First-principles data

compound  symmetry  case  method  result  experiment
Na5O2Cl  No. 160  -  HSE  calculated band gap 2.59 eV  -
LaRh2Ga  Cmcm  -  GGA-PBE  formation energy -0.64 eV per atom  -
K2Pb2Nb4O13  Amm2  -  r²SCAN  formation energy -2.54 eV per atom  -
Tc4O11F6  No. 2  -  r2SCAN+rVV10  formation energy -1.68 eV per atom  -
MgSnO3  Pna21  -  r²SCAN  density 5.86 g/cm³; cohesive energy 4.97 eV/atom  -
ordered W0.8Mo0.2  No. 87  -  time-dependent LDA  main peak of electron energy loss by TDDFT 25.3 eV  -
InSbO4  No. 109  -  r2SCAN+rVV10  formation energy -1.75 eV per atom  -
ScTeI  No. 59  -  G0W0 with spin-orbit coupling  calculated band gap 1.72 eV  -
Cd(SeCN)2  No. 14  gap: HSE06, wavelength: 589, thickness: 500  r²SCAN  calculated Kane energy of the transition across the least direct gap 0.00 eV  -
cubic perovskite BaNbO3  No. 221  -  r2SCANh  formation energy -3.11 eV per atom  -
K2Mg2BiSb2  No. 129  -  r²SCAN  volume 33.6 Å³ per atom  -
CsPO2S  No. 2  -  r2SCAN+rVV10  volume 22.6 Å³ per atom  CsPO2S (P21/c): volume 23.69 Å³/atom (diffraction)